compound & symmetry & method & average volume per atom [Å3/atom] & experiment \\
\hline
I8 In2 Mn1 & C2/c & r2SCAN+U+rVV10 & 40.8 & - \\
Au3 K3 Sb2 & R-3m & r2SCAN+rVV10 & 29.4 & volume 29.83 Å³/atom (diffraction) \\
Al3 Rh1 Sc3 Si2 & P-62m & DFT-r2SCAN & 17.0 & - \\
L12 Ni3Sn & Pm-3m & DFT-r2SCAN & 12.5 & volume 13.03 Å³/atom (diffraction) \\